Task: estimate the r²SCAN result for the (10-11) surface of BaAs (P-62m).
Answer: specific surface energy 0.60 J/m2

Q: What does a hybrid's calculation of manganese's light (HSE06 ΔSCF on r2SCAN+U's structure, scaled to measurement) give for rhombohedral CaK2O8S2 (No. 166) (ion: Mn2+, site: Ca)?
A: The Mn²⁺ photoluminescence (PL) energy is 2.27 eV.